Simulation summary

Within PBE, cubic ordered Na0.75Li0.25I [P-43m, #215] is found to have a bulk elastic modulus of 12 GPa.
Within PBE, trigonal CSi3 [P3m1, #156] is found to have a bulk elastic modulus of 108 GPa.
Experiment gives GaN (wurtzite, P63mc) a bulk modulus of 187 GPa (high-pressure X-ray diffraction). Within PBE+D3(BJ), zinc-blende GaN [F-43m] is found to have a bulk elastic modulus of 179 GPa.
MoW2N3 [I4/mmm] was studied in PBE, where its bulk elastic modulus equals 341 GPa.
tetragonal Ru2MoSi6 [I4/mmm, #139] was studied in MACE-MPA-0 (machine-learned potential), where its bulk elastic modulus equals 195 GPa.
rhombohedral LuGaAl2O6 [R3, #146] was studied in MACE-MPA-0+D3(BJ) (machine-learned potential), where its bulk elastic modulus equals 202 GPa.
YHfRu2 [P4/mmm] was studied in PET-MAD-S 1.6 (machine-learned potential), where its bulk elastic modulus equals 142 GPa.
trigonal In2GaP2Sb [P3m1, #156] was studied in PET-MAD-S 1.6 (machine-learned potential), where its bulk elastic modulus equals 57 GPa.
Within GFN1-xTB (tight binding), tetragonal ordered Sn0.5Ge0.5C7 [P-4m2, #115] is found to have a bulk elastic modulus of 370 GPa.
Within r²SCAN+D3(BJ), trigonal HfSSe [P-3m1, #164] is found to have a bulk elastic modulus of 37 GPa.
As measured, unstrained SnS (alpha) has a bulk modulus of 36.6 GPa. cubic tin monosulfide [Fm-3m, #225] (lattice parameters set to PbS values) was studied in LDA, where its bulk elastic modulus equals 51 GPa.
rhombohedral CdFeSeTe [R3m, #160] was studied in PET-OMat-S (machine-learned potential) (remark: not the ground state), where its bulk elastic modulus equals 41 GPa.
Within PET-OMat-S (machine-learned potential), orthorhombic MnFeNi2 [Imm2, #44] is found to have a bulk elastic modulus of 59 GPa.
Within PBEsol, cubic LiCdBi [F-43m, #216] (lattice parameters set to LiMgBi values) is found to have a bulk elastic modulus of 41 GPa.
rhombohedral NiCu2Al [R3m, #160] was studied in MACE-MPA-0 (machine-learned potential), where its bulk elastic modulus equals 134 GPa.
cubic Fe3Ge [Fm-3m, #225] was studied in PET-OMat-S (machine-learned potential), where its bulk elastic modulus equals 163 GPa.
Within PET-OMAD-S (machine-learned potential), trigonal B3PAsSb [P3m1, #156] is found to have a bulk elastic modulus of 130 GPa.
When SiC (phase not stated) is measured, the bulk modulus is 227 GPa. Within MEAM (force field), rhombohedral silicon carbide [R-3m, #166] is found to have a bulk elastic modulus of 144 GPa.
trigonal MgCuO2 [P3m1, #156] was studied in MACE-MPA-0 (machine-learned potential), where its bulk elastic modulus equals 123 GPa.
Within MACE-MPA-0 (machine-learned potential), monoclinic ScInSi2O7 [C2/m, #12] is found to have a bulk elastic modulus of 151 GPa.
In experiments on GaSb (zincblende, F-43m), the bulk modulus is 56.3 GPa. Within PBE, orthorhombic gallium antimonide [Immm, #71] is found to have a bulk elastic modulus of 52 GPa.
trigonal YScN2 [P3m1, #156] was studied in PET-MAD-S 1.6 (machine-learned potential), where its bulk elastic modulus equals 164 GPa.
Within PET-OMat-S (machine-learned potential), rhombohedral Mg2Hg2TeSe3 [R3m, #160] is found to have a bulk elastic modulus of 40 GPa.
In experiments on InN (P63mc), the bulk modulus is 125.5 GPa (powder, x-ray diffraction in a diamond-anvil cell). zinc-blende indium nitride was studied in PBE, where its bulk elastic modulus equals 121 GPa.